Simulation summary

When MnBi in P63/mmc (+2.4% biaxial strain in the (0001) plane) is calculated with AM05, the theoretical band gap is 0.00 eV. When unstrained MnBi (low-temperature phase, NiAs type, P63/mmc) is measured, the band gap is 0 eV (metallic, no gap).

We ran PBEsol on GeWO5 in Pmc21 and found that its theoretical band gap is 0.00 eV.

When the V-Mn compound V3Mn in Cmmm (under uniaxial strain of +2.4% in the [001] direction) is calculated with PBE+rVV10L, the near-Fermi-level density of states (DOS, window half-width ≈ 0.2 eV) is 1.004 states/eV per atom, the strain energy per atom is 4.391 meV atom⁻¹ and the tension-positive uniaxial stress is 4.513 GPa.

We ran vdW-DF2 on Mg3HgSTe3 in Pmm2 (+1% uniaxial strain along [100]) and found that its theoretical band gap is 1.31 eV.

We ran LAK on InBN2 in P3m1 and found that its effective mass of electrons is 0.19 m_0.

We ran PBE on CoNi3Si8 in Cmmm (+3% uniaxial strain along [001]) and found that its near-Fermi-level density of states (DOS, window half-width ≈ 0.4 eV) is 0.223 states/eV per atom, its strain energy per atom is 6.503 meV atom⁻¹ and its tension-positive uniaxial stress is 5.089 GPa.

We ran PBE0 on TlInN2 in P3m1 (+2% biaxial strain in the (10-10) plane) (remark: doubtful: the step to a band edge, which was taken from another method's bands, may not hold here) and found that its theoretical minimum direct band gap is 0.842 eV.

When hafnium tin carbide (Hf3SnC2) in P-3m1 is calculated with PET-OMat-S (machine-learned potential) (remark: without LO-TO splitting), the highest phonon wavenumber at q = 0 (without LO–TO splitting) is 1108 cm^-1.

When tungsten vanadium silicide (W3VSi5) in Imm2 is calculated with PBE, the cell volume per atom is 13.9 Å^3/atom.

We ran SevenNet-0 (machine-learned potential) on strontium zirconium ruthenium oxide (Sr2ZrRuO6) in P4/mmm and found that its bulk modulus K is 150 GPa.

When YTiGe in P4/nmm (-1.2% biaxial strain in the (001) plane) is calculated with MACE-MPA-0 (machine-learned potential), the cell volume per atom is 20.6 Å^3/atom. When unstrained YTiGe (P4/nmm) is measured, the volume is 20.85 Å³/atom (diffraction).

We ran LDA on MnCl2 in P-3m1 (remark: not the ground state) and found that its theoretical band gap is 1.40 eV.